[v2-sregTM] V6Sn2O in #164, constrained to the Ti6Sn2O lattice: average DOS within approximately ±0.2 eV of the Fermi level = 0.793 states/eV per atom
[r²SCAN+rVV10] TaIrPtNi in #119: average DOS within approximately ±0.2 eV of the Fermi level = 0.672 states/eV per atom, average vF = 3.589 10⁵ m/s
[MS1] Ta2Mo3 in #166, constrained to the V2Mo3 lattice: average DOS within approximately ±0.2 eV of the Fermi level = 0.467 states/eV per atom
[PBEsol+SOC] Co2Si in #225: average DOS within approximately ±0.2 eV of the Fermi level = 1.453 states/eV per atom, maximum site-projected spin moment = 0.230 μ_B, maximum absolute site-resolved orbital moment m_orb = 0.021 μ_B
[MN12-SX] SrPbCu2As2 in #164: average DOS within approximately ±0.2 eV of the Fermi level = 0.088 states/eV per atom
[DFT-HSE06] LaPtNiSi in #160, constrained to the LaPtNiAl lattice: average DOS within approximately ±0.2 eV of the Fermi level = 0.406 states/eV per atom, average vF = 6.895 10⁵ m/s
[MS-PBEl] Ti2Nb3CN4 in #187: average DOS within approximately ±0.2 eV of the Fermi level = 0.524 states/eV per atom
[rSCAN] MgTiRu2 in #123: average DOS within approximately ±0.2 eV of the Fermi level = 0.885 states/eV per atom, average vF = 4.103 10⁵ m/s
[WC] HfTi2Al4 in #139: average DOS within approximately ±0.2 eV of the Fermi level = 0.740 states/eV per atom
[DFT-r2SCAN] VSn in #139: average DOS within approximately ±0.2 eV of the Fermi level = 0.725 states/eV per atom, average vF = 3.160 10⁵ m/s, intraband plasma frequency ωp (isotropic average) = 3.436 eV, ωp (basal plane) = 4.062 eV, unscreened plasma frequency along c = 1.553 eV, mean ρ0 × λ over crystal directions = 15.09 10⁻¹⁶ Ω m²
[DFT-r2SCAN] Y2CuGa in Fm-3m: average DOS within approximately ±0.2 eV of the Fermi level = 0.612 states/eV per atom, average vF = 3.191 10⁵ m/s, intraband plasma frequency ωp (isotropic average) = 3.201 eV, mean ρ0 × λ over crystal directions = 19.00 10⁻¹⁶ Ω m²
[DFT-HSE06] cubic antiperovskite Ni3InC: average DOS within approximately ±0.2 eV of the Fermi level = 0.284 states/eV per atom
[vdW-DF3-opt1] Ta2Nb2CN in #156: average DOS within approximately ±0.2 eV of the Fermi level = 0.386 states/eV per atom
[optPBE-vdW] Al4AsBi3 in R3m: average DOS within approximately ±0.2 eV of the Fermi level = 0.041 states/eV per atom
[WC] Sc4HfCu in #123, constrained to the Sc4HfAg lattice: average DOS within approximately ±0.2 eV of the Fermi level = 1.306 states/eV per atom
[optB88-vdW+SOC] VTi2Se6 in #148: average DOS within approximately ±0.2 eV of the Fermi level = 0.538 states/eV per atom, maximum site-projected spin moment = 1.103 μ_B, maximum absolute site-resolved orbital moment m_orb = 0.015 μ_B
[DFT-HSE06] WV3C4 in #187: average DOS within approximately ±0.2 eV of the Fermi level = 0.488 states/eV per atom
[DFT-PBEsol] LaAgZn2Al in #44: average DOS within approximately ±0.2 eV of the Fermi level = 0.686 states/eV per atom, VRH shear modulus G = 26.82 GPa, aggregate Young's modulus Y (VRH) = 72.44 GPa, intraband plasma frequency ωp (isotropic average) = 4.625 eV, mean ρ0 × λ over crystal directions = 12.39 10⁻¹⁶ Ω m², ν_VRH = 0.350
[vdW-DF3-opt2] Zr4In2BN in #164: average DOS within approximately ±0.2 eV of the Fermi level = 0.432 states/eV per atom
[DFT (LDA)] AlB2-type MgB2 in P6/mmm, +3% uniaxial strain along [11-20], other dimensions held: average DOS within approximately ±0.2 eV of the Fermi level = 0.236 states/eV per atom, average vF = 8.338 10⁵ m/s, energy relative to the unstrained structure = 11.16 meV per atom, uniaxial stress (tension positive) = 12.61 GPa
[DFT-PBEsol] NbW in #25: average DOS within approximately ±0.2 eV of the Fermi level = 0.920 states/eV per atom
[GFN1-xTB (tight binding)] anti-CdI2-type Ti2O in #164, applied [11-20]–[1-100] shear of +1.5%: average DOS within approximately ±0.2 eV of the Fermi level = 2.290 states/eV per atom, average vF = 0.797 10⁵ m/s, energy relative to the unstrained structure = 0.564 meV per atom, shearing stress (τ) = 0.985 GPa
[DFT-HSE06] D019 Fe3Ga, (10-10) biaxial strain, ε = -1.6%: average DOS within approximately ±0.2 eV of the Fermi level = 0.382 states/eV per atom, spin polarization near EF = -32.08 %, maximum site-projected spin moment = 3.080 μ_B; vs experiment: unstrained Fe3Ga (Fm-3m): ordered moment 2.5 μB (for Fe)
[DFT-r2SCAN] β-NiAl: average DOS within approximately ±0.2 eV of the Fermi level = 0.406 states/eV per atom, average vF = 7.100 10⁵ m/s